{"compound": "Sr2SnPbSi", "space_group": "Pm", "system": "+2.4% biaxial strain in the (010) plane, other dimensions held", "method": "DFT (r2SCAN)", "lowest optical phonon at the zone centre (negative if imaginary) [cm⁻¹]": 48.92}
{"compound": "Mg3BN3", "space_group": "P4/mmm, tetragonal", "method": "PET-OMat-S (machine-learned potential)", "shear modulus (Hill average) [GPa]": 54.80, "Young's modulus (Hill average) [GPa]": 141.1, "elastic constant C11 [GPa]": 243.6, "elastic constant C12 [GPa]": 27.93, "elastic constant C13 [GPa]": 56.55, "elastic constant C33 [GPa]": 226.8}
{"compound": "SnMg2SiN4", "space_group": "I-42m, tetragonal", "system": "-3% uniaxial strain parallel to [100]", "method": "DFT (r2SCAN)", "lattice constant c [Å]": 9.553, "density [g/cm³]": 4.356, "mean distance to the nearest neighbour [Å]": 1.877, "shortest distance from Sn to its first shell of neighbours [Å]": 2.082, "longest distance from Sn to its first shell of neighbours [Å]": 2.082, "mean transverse strain [%]": 1.193}
{"compound": "ZnIn4P4Se", "space_group": "R3m", "method": "DFT (r2SCAN)", "mean electron mass [m_e]": 0.08}
{"compound": "Ca2Au2AsP", "space_group": "C2/m", "method": "BEEF-vdW", "volume [Å³/atom]": 23}
{"compound": "VCoGe", "space_group": "F-43m", "method": "DFT-PBEsol", "bulk modulus [GPa]": 197}
{"compound": "Mo3Te2SSe3", "space_group": "Cm", "method": "rVV10", "volume [Å³/atom]": 23}
{"compound": "CdMgO2", "space_group": "R3m, rhombohedral", "system": "at 2 GPa", "method": "SOGGA", "volume [Å³/atom]": 14}
{"compound": "InNiRuSc", "space_group": "F-43m, cubic", "method": "DFT (r2SCAN)", "density [g/cm³]": 8.425, "mean distance to the nearest neighbour [Å]": 2.735, "lattice constant a [Å]": 6.316, "mean distance from the Ru site to its 8 nearest neighbours [Å]": 2.735}
{"compound": "CsRb2LiF4", "space_group": "Imm2", "method": "DFT-PBEsol", "lowest optical phonon at the zone centre (negative if imaginary) [cm⁻¹]": 40.64, "mean electronic relative permittivity": 2.244, "long-wavelength refractive index (mean over directions)": 1.498}
{"compound": "ZnMoTiHf", "space_group": "P4mm, tetragonal", "method": "DFT (LDA)", "density of states within about 0.2 eV of the Fermi level [states/eV per atom]": 0.861, "mean Fermi velocity [10⁵ m/s]": 3.534}
{"compound": "Al4GaInP2As4", "space_group": "Cm, monoclinic", "system": "+3% biaxial strain in (100), no Poisson relaxation", "method": "DFT (r2SCAN)", "mean distance to the nearest neighbour [Å]": 2.452, "shortest distance from In to its first shell of neighbours [Å]": 2.575, "longest distance from In to its first shell of neighbours [Å]": 2.667}
{"compound": "Ga2CdO4", "space_group": "Imma, orthorhombic", "method": "r²SCAN+D4", "hole mass (harmonic mean over directions) [m_e]": 1.218}
{"compound": "SrCaSn3O8", "space_group": "Cm", "method": "B3LYP", "shear modulus (Hill average) [GPa]": 47.79, "Young's modulus (Hill average) [GPa]": 125.2, "highest zone-centre vibration of the computed cell [cm⁻¹]": 618.1, "energy of mixing from Ca2Sn3O8 and Sr2Sn3O8 in the C2/m structure [meV/atom]": 5.561, "Poisson's ratio (Hill average)": 0.310, "longitudinal speed of sound in a polycrystal [km/s]": 5.729}
{"compound": "SnPbTe2", "space_group": "R3m, rhombohedral", "system": "+2.4% uniaxial strain parallel to [1-100]", "method": "DFT-PBEsol", "energy relative to the unstrained cell [meV/atom]": 2.248, "uniaxial stress, positive in tension [GPa]": 0.918}
{"compound": "InAgSc", "space_group": "Amm2, orthorhombic", "method": "hybrid DFT (HSE06)", "calculated band gap [eV]": 0.0}
{"compound": "rocksalt ZnTe", "space_group": "Fm-3m, cubic", "method": "WC", "remark": "doubtful", "mean Fermi velocity [10⁵ m/s]": 6.509}
{"compound": "GeSbSe3", "space_group": "R3m, rhombohedral", "method": "r²SCAN+rVV10", "bulk modulus [GPa]": 36}
{"compound": "AgLuFr2I3Br3", "space_group": "Fmm2, orthorhombic", "method": "hybrid DFT (HSE06)", "calculated band gap [eV]": 3.5}
{"compound": "Cr3N", "space_group": "P6_322, hexagonal", "system": "biaxially strained by -1.5% in the (0001) plane", "method": "DFT-PBEsol", "lowest optical phonon at the zone centre (negative if imaginary) [cm⁻¹]": 151.0}
{"compound": "SnAlCuSe4", "space_group": "I-4, tetragonal", "system": "+2% biaxial strain in (001), no Poisson relaxation", "method": "PET-OMAD-S (machine-learned potential)", "lowest optical phonon at the zone centre (negative if imaginary) [cm⁻¹]": 64.77}
{"compound": "ZnLiNaTe2", "space_group": "P3m1, trigonal", "method": "DFT (LDA)", "mean electron mass [m_e]": 0.10}
{"compound": "AuAg2Pd6Mg3", "space_group": "C2/m, monoclinic", "system": "biaxially strained by +1.6% in the (001) plane", "method": "SevenNet-l3i5 (machine-learned potential)", "remark": "without LO-TO splitting", "top optical phonon [cm-1]": 238}
{"compound": "Sn3Ge3Si2", "space_group": "R3m", "method": "PET-OMAD-S (machine-learned potential)", "shear modulus (Hill average) [GPa]": 20.64, "Young's modulus (Hill average) [GPa]": 55.00, "elastic constant C11 [GPa]": 84.69, "elastic constant C12 [GPa]": 35.33, "elastic constant C13 [GPa]": 37.43, "elastic constant C33 [GPa]": 105.9}
{"compound": "D1a Ni4W", "expt.": "volume 11.67 Å³/atom (diffraction)", "method": "HISS", "volume [Å³/atom]": 11}
{"compound": "Ru6NbTa", "space_group": "P4/mmm, tetragonal", "method": "PET-OMAD-S (machine-learned potential)", "bulk modulus [GPa]": 280}
{"compound": "BiMgO3", "space_group": "R-3, rhombohedral", "system": "biaxially strained by -1% in the (10-10) plane", "method": "MACE-MPA-0 (machine-learned potential)", "volume [Å³/atom]": 14}
{"compound": "MoPd5", "space_group": "Cmmm", "method": "EAM (force field)", "shear modulus (Hill average) [GPa]": 35.27, "Young's modulus (Hill average) [GPa]": 98.57, "Poisson's ratio (Hill average)": 0.398, "longitudinal speed of sound in a polycrystal [km/s]": 4.268, "transverse speed of sound in a polycrystal [km/s]": 1.760, "elastic Debye temperature [K]": 239.0}
{"compound": "B2 FeCo", "space_group": "Pm-3m, cubic", "system": "biaxially strained by -2.4% in the (110) plane", "method": "MACE-MPA-0 (machine-learned potential)", "energy relative to the unstrained cell [meV/atom]": 19.20, "mean in-plane stress, positive in tension [GPa]": -11.49}
{"compound": "TaWRu4Pt2", "space_group": "C2/m", "method": "PET-MAD-S 1.6 (machine-learned potential)", "shear modulus (Hill average) [GPa]": 149.5, "Young's modulus (Hill average) [GPa]": 378.8, "Poisson's ratio (Hill average)": 0.267, "longitudinal speed of sound in a polycrystal [km/s]": 5.340, "transverse speed of sound in a polycrystal [km/s]": 3.011, "elastic Debye temperature [K]": 408.1}
{"compound": "SrO4", "space_group": "P2/m", "method": "rVV10", "density [g/cm³]": 3.371, "mean distance to the nearest neighbour [Å]": 1.621, "lattice constant a [Å]": 3.484, "lattice constant b [Å]": 3.529, "lattice constant c [Å]": 6.084, "β of the conventional cell [°]": 93.36}
{"compound": "HfLaSbO6", "space_group": "P312, trigonal", "method": "AM05", "mean electronic relative permittivity": 4.057, "long-wavelength refractive index (mean over directions)": 2.014, "birefringence (extraordinary less ordinary index)": -0.131}